Computed values

Within vdW-DF-cx, L10 FePt (P4/mmm) (same cell size and shape as RuPt) (remark: without LO-TO splitting) is found to have a highest phonon wavenumber at q = 0 (without LO–TO splitting) of 177 cm-1.
Cu$_{2}$AgAu (P2/m) was studied in PBEsol, where its calculated band-gap energy equals 0.00 eV.
ScVO$_{4}$ (Cmcm) was studied in r²SCAN0, where its calculated band-gap energy equals 5.65 eV. As measured, ScVO4 (I41/amd) has an optical gap of 3.49 eV (77 K, lowest band of the luminescence excitation spectrum).
Ta$_{4}$Nb$_{4}$Ni$_{3}$Pd (I4mm) was studied in r2SCAN, where its atomic volume equals 15.8 Å³ per atom.